DFT results

Task: estimate the LDA result for Pt2GeSi(001) (P21/c, No. 14) (7.3 Å film) (remark: doubtful: it includes the strain energy of another functional's geometry).
Answer: surface energy 1.58 J m⁻²

Task: estimate the PBE result for Al3GaSb4 (P3m1).
Answer: theoretical density 4.410 g cm⁻³, mean nearest-neighbor separation 2.689 Å, lattice constant a 4.385 Å, unit cell dimension c 14.42 Å, mean separation ⟨d⟩ between aluminum and its 4 closest neighbors 2.691 Å and mean separation ⟨d⟩ between gallium and its 4 closest neighbors 2.692 Å

Q: What does PET-OMat-S (machine-learned potential) give for Cd2STe (P3m1, No. 156)?
A: The isotropic shear modulus μ (Hill approximation) is 13.63 GPa, the E_Hill is 36.87 GPa, the c11 is 60.75 GPa, the c12 is 33.72 GPa, the c13 is 28.66 GPa and the c33 is 70.63 GPa.

Q: What does PBEsol give for a neutral Cu interstitial defect in ZnSiN2 (P3m1, No. 156) (36-atom cell, from the pure elements)?
A: The defect formation energy is 2.11 eV.

Task: estimate the WC result for Co3ZnSi5(11-20) (P3m1, No. 156) (5.7 Å film).
Answer: average DOS within approximately ±0.2 eV of the Fermi level 0.578 states/eV per atom

In experiments on Ti (P63/mmc), the work function is 4.33 eV.
Q: What does PBE give for the (001) surface of Ti (Fm-3m) (6.1 Å film)?
A: The work function is 3.67 eV.

Q: What does RPBE give for TiOHCl (Pmm2, No. 25)?
A: The average DOS within approximately ±0.4 eV of the Fermi level is 0.368 states/eV per atom, the spin polarisation in the vicinity of the Fermi level is 8.38 % and the largest local magnetic moment (spin contribution) is 0.855 μB.

Task: estimate the PBE+D3 result for In3GaAl2As6 (Pm) (remark: doubtful: it includes the strain energy of another functional's geometry).
Answer: heat of formation -0.32 eV atom⁻¹